First-principles data

Crystal & Space group & System & Functional & Remark & net spin moment [μB per atom] & measured \\
\hline
La1 Mn1 Si2 & Cmcm, No. 63 & - & r2SCAN+rVV10 & - & 0.51 & saturation moment per atom 0.45 μB (powder, 4.2 K, magnetisation extrapolated to infinite field) \\
GeCr2SiSe6 & - & sheet & HSE & - & 0.60 & - \\
Br4 Cd1 Mn1 & - & 2D slab & GGA-PBEsol & - & 0.83 & - \\
AgIr & P4/mmm & - & GGA-PBE & doubtful & 0.00 & - \\
Hf1 Si2 Ti1 & - & (100)-cut slab, thickness t ≈ 7 Å (ordered-cell indices), V substitution at the outermost Ti sites & GGA-PBEsol & - & 0.18 & - \\
Co1 Cu1 Ni1 & I4mm, No. 107 & (1 1 0)-oriented surface, thickness t = 8.8 Å & GGA-PBEsol & - & 0.80 & - \\
Co1 Ru1 & - & (001)-cut slab, ~12 Å thick & optB88-vdW & - & 0.36 & - \\
CoFe & Imma & (001) surface, 4.0 Å film & r²SCAN & - & 2.32 & - \\
Co1 Hf1 Ni3 Si4 Zr1 & P2, No. 3 & - & r2SCAN+rVV10 & - & 0.14 & - \\
Co1 W1 & P-6m2, No. 187 & (11-20)-oriented surface, thickness t = 6.7 Å & GGA-PBE & - & 0.41 & - \\
rock-salt GdSb & - & (0 0 1)-oriented surface, thickness t = 9.2 Å & DFT-LDA & - & 3.49 & - \\
Bi1 Cr1 O3 & R32, No. 155 & - & PBE+U & - & 0.60 & Bi1 Cr1 O3 (C2/c): saturation moment per atom 0.01 μB (in a saturating field, approximate weak net moment of antiferromagnet, below 120 K) \\
Cr1 I1 P1 & R3m, No. 160 & 2D slab, 2 ML & DFT-LDA & - & 0.67 & - \\
V2FeCoPd6Ni6 & I-42m & - & rSCAN & - & 0.73 & - \\
Fe2CoNi & Pmmm & (110) surface, 8.1 Å film & r²SCAN & - & 2.02 & - \\
O4 Ti1 V1 & Cmmm, No. 65 & - & GGA-PBEsol & - & 0.17 & - \\
Ta & - & (111) film, about 10 Å thick, with Fe for the outermost Ta & DFT-LDA & - & 0.19 & - \\
bcc Fe & Im-3m, No. 229 & (0 0 1)-oriented surface, thickness t = 14.2 Å & r²SCAN & - & 2.71 & - \\
Br4 Co1 Ni1 & C2/m, No. 12 & 2D slab, layer number N = 1 & AM05 & - & 0.83 & - \\
Cr1 F4 Li1 & P2/m, No. 10 & - & GGA-PBEsol & - & 0.50 & - \\
Cr3 N6 Nb1 Ta2 & P31m, No. 157 & - & HSE & - & 0.42 & - \\
Co6Pd & C2/m & (100) surface, 12.6 Å film & vdW-DF-C09 & - & 1.51 & - \\
Al5 Co1 Ni4 & P4/m, No. 83 & (1 1 0)-oriented surface, thickness t = 4.6 Å & GGA-PBE & - & 0.02 & - \\
Co3 Ir1 Ru1 & I4mm, No. 107 & (1 1 0)-oriented surface, thickness t = 3.7 Å & GGA-PBEsol & - & 1.06 & - \\